DFT results

formula, space group, system, method, remark, result, experiment
LaMn2Si2, I4/mmm, -, PBE, -, unit-cell parameter a 4.009 Å; lattice parameter c 10.65 Å; ρ_calc 5.918 g/cc; average distance from each atom to its closest neighbor 2.537 Å; minimum interatomic distance 2.384 Å, "a = 4.116, c = 10.615 Å (295 K, powder X-ray diffraction)"
In3Ga3Se2Te4, Cm, "2D form, 1L", HSE06@PBE, -, computed bandgap 1.9 eV, -
ordered Sn0.5Ge0.5O2, Pmn2_1, "Sb_Sn, 1 of 4 replaced", PBEsol, doubtful, substitutional energy 1.5 eV, -
Sb3As5O12, P1, -, rSCAN, -, average electron effective mass 1.01 mₑ, -
WMoSSe3, P3m1, "neutral V_Se (site 3 of 3), 24-atom supercell, referenced to the pure elements", rev-vdW-DF2, -, defect formation enthalpy ΔHf 3.1 eV, -
HfSi2GeO8, P-1, -, r2SCAN, -, direction-averaged hole mass mh (harmonic mean) 1.562 mₑ, -
BaZn2As2(010) slab, Pnma, 8.4 Å thick film, HSE06, -, VBM depth below vacuum 4.0 eV, -
SrTiO3, P6_3/mmc, "neutral V_Ti (site 1 of 2), cell size N_atoms = 30", PBEsol, -, mean outward NN displacement Δr around the defect 0.105 Å; largest displacement magnitude among host-lattice atoms 0.455 Å, -